{"formula": "Cs₂Ag₂HfS₄", "sg": "C222", "xc": "r2SCAN", "formation energy [eV/atom]": -1.26}
{"formula": "AgMnAlTe₃", "sg": "Cm", "xc": "r2SCAN+rVV10", "remark": "not the ground state", "formation energy [eV/atom]": -0.43}
{"formula": "Zn₃Ga₂O₆", "sg": "R3m", "xc": "LDA", "remark": "doubtful: it includes the strain energy of another functional's geometry", "formation energy [eV/atom]": -1.93}
{"formula": "BaCd2F6", "sg": "Immm", "xc": "r2SCAN", "formation energy [eV/atom]": -2.99}
{"formula": "CaLaCu₂As₂", "sg": "P3̄m1", "xc": "r2SCAN", "formation energy [eV/atom]": -1.01}
{"formula": "CsCuSi₂", "sg": "P4₂/mmc", "xc": "r2SCAN", "formation energy [eV/atom]": 0.54}
{"formula": "Ti₂Pt", "sg": "I4/mmm", "xc": "HSE06", "formation energy [eV/atom]": -0.79}
{"formula": "MgTiPtIr", "sg": "F4̄3m", "xc": "HSE06", "formation energy [eV/atom]": -0.89}
{"formula": "Mg3NBi", "sg": "Pm-3m", "xc": "PET-OMAD-S (machine-learned potential)", "formation energy [eV/atom]": -0.58}
{"formula": "ZnInAlO₄", "sg": "Imma", "xc": "LDA", "remark": "doubtful: it includes the strain energy of another functional's geometry", "formation energy [eV/atom]": -2.28}
{"formula": "Ca2Al2Se5", "sg": "P-3m1", "xc": "PBEsol+D3(BJ)", "formation energy [eV/atom]": -1.29}
{"formula": "Cs₂SeN₂", "sg": "R3̄m", "xc": "MACE-MPA-0 (machine-learned potential)", "remark": "doubtful: it relaxed to a cell whose proportions differ from the given one's by over 8%", "formation energy [eV/atom]": -0.67}
{"formula": "ScAu5", "sg": "F-43m", "xc": "vdW-DF3-opt2", "formation energy [eV/atom]": -0.28}
{"formula": "ZrN", "sg": "P6̄2m", "measured": "ZrN (Fm-3m): formation enthalpy = -367.8 kJ/mol, or -1.906 eV/atom (powder, combustion calorimetry)", "xc": "LDA", "formation energy [eV/atom]": -1.83}
{"formula": "Y₄ZnGa₃", "sg": "P4/mmm", "xc": "mBEEF", "remark": "doubtful: it includes the strain energy of another functional's geometry", "formation energy [eV/atom]": -0.60}
{"formula": "Au₂NiSn", "sg": "P4/mmm", "xc": "r2SCAN", "formation energy [eV/atom]": 0.07}